First-principles data

tetragonal Hf3Rh2Cu (P4/mmm)
functional: optB86b-vdW
mean atomic volume: 17 A^3/atom

L12 VRh3, uniaxial strain ∥ [001]: +2.4%
functional: SCAN
mean atomic volume: 13 A^3/atom
experimental value: unstrained VRh3 (Pm-3m): volume = 13.55 Å³/atom (diffraction)

tetragonal CsLiSe (P4/nmm)
functional: LDA
mean atomic volume: 27 A^3/atom

RaAuOF (P4/nmm)
functional: HSE06
mean atomic volume: 18 A^3/atom

orthorhombic LaPd2SbAs (Cmcm)
functional: HSE06
mean atomic volume: 21 A^3/atom

Ba2Ag2AsBi (P-6m2)
functional: PET-MAD-S 1.6 (machine-learned potential)
mean atomic volume: 31 A^3/atom

tetragonal CuZr3N4 (I4/mmm)
functional: r²SCAN
mean atomic volume: 12 A^3/atom

tetragonal LuTi2Ga4 (I4/mmm)
functional: PET-OMAD-S (machine-learned potential)
mean atomic volume: 17 A^3/atom